Calculated properties

Calculations on Y$_{2}$CaO$_{4}$ in Cmcm, no. 63 with HSE06 yield a calculated bandgap of 4.72 eV.

With r2SCAN, we obtain for Ti5Fe4Al in P4/mmm a calculated bandgap of 0.00 eV.

Calculations on Rb2Au2SeS in Amm2 with HSE06 yield a calculated bandgap of 2.78 eV.

Calculations on Zn$_{4}$VNb in F-43m, no. 216 with r2SCAN yield a calculated bandgap of 0.00 eV.

Calculations on GaCr$_{4}$Nb in F-43m, no. 216 with HSE06 yield a calculated bandgap of 0.00 eV.

Calculations on Zn$_{2}$Ca$_{3}$As$_{4}$ in C2/m, no. 12 with HSE06 yield a calculated bandgap of 0.00 eV.

With HSE06, we obtain for SrSeO$_{4}$ in Cmcm, no. 63 a calculated bandgap of 5.98 eV.

Calculations on Sn$_{4}$SbTe$_{2}$Se in P2/m, no. 10 with r2SCAN+rVV10 yield a calculated bandgap of 0.00 eV.

With HSE06, we obtain for ThH2Cl2 in R-3m, #166 a calculated bandgap of 3.84 eV.

With HSE06, we obtain for Zn$_{3}$Cs$_{2}$Se$_{4}$ in Ibam, no. 72 a calculated bandgap of 3.38 eV.

With HSE06, we obtain for CrNiBaS$_{3}$ in Cmcm, no. 63 a calculated bandgap of 0.05 eV.

With HSE06, we obtain for UTl$_{2}$O$_{4}$ in I4/mmm, no. 139 a calculated bandgap of 3.06 eV.

Calculations on Ti$_{2}$UNa$_{2}$Te$_{6}$ in C2/m, no. 12 with r2SCAN+rVV10 yield a calculated bandgap of 0.00 eV.

Calculations on RbTaF6 in R-3 with HSE06 yield a calculated bandgap of 8.64 eV.

With HSE06, we obtain for PtNi in P-6m2, no. 187 a calculated bandgap of 0.00 eV. In the lab, Pt0.5Ni0.5 (alloy, disordered fcc, Fm-3m) shows a band gap of 0 eV (a metal, no gap).

With HSE06, we obtain for Ti$_{2}$GaTe$_{4}$ in C2/m, no. 12 a calculated bandgap of 0.00 eV.

Calculations on Ba8AgGa2 in C2/m with r2SCAN yield a calculated bandgap of 0.00 eV.

Calculations on InY$_{3}$K$_{4}$S$_{8}$ in R-3m, no. 166 with HSE06 yield a calculated bandgap of 2.30 eV.

Calculations on TaC$_{2}$H$_{6}$TeCl$_{5}$ in Cmc2$_{1}$, no. 36 with r2SCAN+rVV10 yield a calculated bandgap of 2.04 eV.

With HSE06, we obtain for Pm$_{2}$NdK$_{3}$Te$_{6}$ in C2/m, no. 12 (remark: 4f levels left out) a calculated bandgap of 1.86 eV.

Calculations on C$_{12}$H$_{11}$NO$_{3}$S$_{2}$ in P-1, no. 2 with HSE06 yield a calculated bandgap of 1.77 eV.

Calculations on ordered Mg$_{0.25}$Hg$_{0.75}$S in P-43m, no. 215 with GW (G0W0@r2SCAN) yield a calculated bandgap of 1.48 eV.

Calculations on CrF$_{5}$ in P2$_{1}$, no. 4 with r2SCAN+U+rVV10 yield a calculated bandgap of 1.01 eV.

Calculations on GaNa$_{4}$Cl$_{5}$ in C2/m, no. 12 with HSE06 yield a calculated bandgap of 4.59 eV.

Calculations on Rb2PrGdO4 in P-3m1 with HSE06 (remark: 4f levels left out) yield a calculated bandgap of 4.88 eV.

With HSE06, we obtain for layered perovskite Ti$_{4}$La$_{4}$BaO$_{15}$ a calculated bandgap of 4.23 eV. In experiments on it, the band gap is 3.85 eV (powder, diffuse reflectance onset).

Calculations on Hf2Rh2Ag in P4/mbm with r2SCAN yield a calculated bandgap of 0.00 eV.

With r2SCAN+rVV10, we obtain for CH$_{6}$Br$_{3}$CaP in P1, no. 1 a calculated bandgap of 4.93 eV.

With r2SCAN, we obtain for ordered Ba$_{0.5}$Ca$_{0.5}$MoO$_{4}$ in I-4m2, no. 119 a calculated bandgap of 4.26 eV.

With HSE06, we obtain for CoHgKCl$_{5}$ in C2/c, no. 15 a calculated bandgap of 3.15 eV.

Calculations on Ga$_{2}$La$_{5}$Sb in I4/mcm, no. 140 with r2SCAN yield a calculated bandgap of 0.00 eV.

With r2SCAN+U, we obtain for TaTiSr$_{2}$O$_{6}$ in P-1, no. 2 a calculated bandgap of 0.62 eV.